First-principles data

monoclinic Pb$_{7}$Bi$_{4}$Se$_{13}$ (space group C2/m) was studied in r2SCAN+rVV10, where its formation energy equals -0.6 eV per atom.
triclinic Ba$_{2}$B$_{10}$O$_{17}$ (space group P$\bar{1}$) was studied in BLYP (remark: it relaxed far from the starting structure), where its formation energy equals -2.7 eV per atom.
Experimentally, KSb (P21/c) has a formation enthalpy of -82.42 kJ/mol (298.15 K, National Bureau of Standards selected value). Within HSE06+D3, KSb (space group P21/c) is found to have a formation energy of -0.5 eV per atom.
Within MS2, cubic RbOs$_{2}$O$_{6}$ (space group Fd$\bar{3}$m) is found to have a formation energy of -1.2 eV per atom.
CdSb-type ZnAs was studied in AM05, where its formation energy equals -0.1 eV per atom.
CrB-type ScSi (space group Cmcm) was studied in r2SCANh, where its formation energy equals -0.9 eV per atom.
Within vdW-DF2, orthorhombic BaFe$_{2}$Se$_{3}$ (space group Pnma) is found to have a formation energy of -0.9 eV per atom.
thulium nickel borocarbide (space group I4/mmm) was studied in PBE0, where its formation energy equals -0.5 eV per atom.
In the lab, PrPt (Cmcm) shows a formation enthalpy of -206.9 kJ/mol (298 K, high temperature calorimetry). PrPt (space group Pnma) was studied in optB86b-vdW, where its formation energy equals -1.1 eV per atom.
Bi12TiO20 (space group I23) was studied in vdW-DF3-opt2, where its formation energy equals -1.5 eV per atom.
iseite (Mn$_{2}$Mo$_{3}$O$_{8}$) was studied in vdW-DF-cx, where its formation energy equals -1.9 eV per atom.
rhombohedral CsYTe$_{3}$O$_{8}$ (space group R$\bar{3}$) was studied in r2SCAN0, where its formation energy equals -1.8 eV per atom.
Measurements on BaI2 (Pnma) find a formation enthalpy of -602 kJ/mol (298 K). cotunnite-type BaI$_{2}$ was studied in r²SCAN, where its formation energy equals -2.1 eV per atom.
Experimentally, Mg2Sn (Fm-3m) has a formation enthalpy of -74 kJ/mol (fluorite structure, relative to gray tin). Within AM05, cubic Mg$_{2}$Sn is found to have a formation energy of -0.2 eV per atom.
When Mg2Cu (Fddd) is measured, the formation enthalpy is -28.8 kJ/mol (298 K). orthorhombic Mg$_{2}$Cu (space group Fddd) was studied in r²SCAN, where its formation energy equals -0.1 eV per atom.
In the lab, ZnAl2O4 (Fd-3m) shows a formation enthalpy of -2071 kJ/mol (298 K). ZnAl$_{2}$O$_{4}$ spinel (space group Fd$\bar{3}$m) was studied in vdW-DF-cx, where its formation energy equals -2.8 eV per atom.